{"compound": "Sc2Zr5O13", "space_group": "P1", "method": "r²SCAN", "calculated energy band gap [eV]": 4.39}
{"compound": "hexagonal LiSrP (lithium strontium phosphide)", "space_group": "P6₃/mmc, hexagonal", "method": "r²SCAN", "cell volume per atom [A^3/atom]": 22.2}
{"compound": "hexagonal Nb₅Ge₃B", "space_group": "P6₃/mcm, hexagonal", "method": "r²SCAN", "crystal density [g/cm3]": 8.33, "E_hull (compound itself excluded from the hull) [meV atom⁻¹]": -9, "cohesive energy (E_coh) [eV atom⁻¹]": 6.19, "DOS at the Fermi level [per eV per atom]": 0.49}
{"compound": "triclinic ordered AgCd₀.₅Zn₁.₅GaS₄", "space_group": "P1, triclinic", "method": "HISS", "band gap calculated with HISS [eV]": 3.20, "calculated E_g^dir − E_g (HISS) [eV]": 0.00}
{"compound": "orthorhombic Bi₂S₃ (bismuth sulfide)", "space_group": "Pnma, orthorhombic", "method": "DD-RSH-CAM with spin-orbit coupling", "calculated energy band gap [eV]": 1.37, "measured": "band gap 1.3 eV (direct)"}
{"compound": "orthorhombic Ga₂Mo₃O₁₂ (gallium molybdate)", "space_group": "Pbcn, orthorhombic", "method": "r2SCAN+U+rVV10", "formation enthalpy [eV atom⁻¹]": -1.94}
{"compound": "rhombohedral ScSbTe₃", "space_group": "R3m, rhombohedral", "method": "r²SCAN", "calculated Kane energy at the minimum direct band gap [eV]": 2.67}
{"compound": "orthorhombic In₄Te₃ (tetraindium tritelluride)", "space_group": "Pnnm, orthorhombic", "method": "PBEsol", "formation enthalpy [eV atom⁻¹]": -0.25, "measured": "formation enthalpy -235.5 kJ/mol (powder, 298.15 K, bomb calorimetry of the reaction with Te to InTe)"}